Calculated properties

Formula  Space group  Theory  Polycrystalline shear wave velocity [km/s]  θ_D^el [K]  expt.
In3AlGa2P6  P31m  PBEsol  3.011  352.5  -
cubic HfO2  Fm-3m  PBEsol  3.265  493.4  HfO2 (P21/c): Debye temperature 484 K (polycrystal, from elastic constants, from sonic-resonance elastic moduli)
In2AlP2As  P3m1  r2SCAN  2.891  328.9  -
SnSi4Ge5  I-4  PBEsol  3.408  397.1  -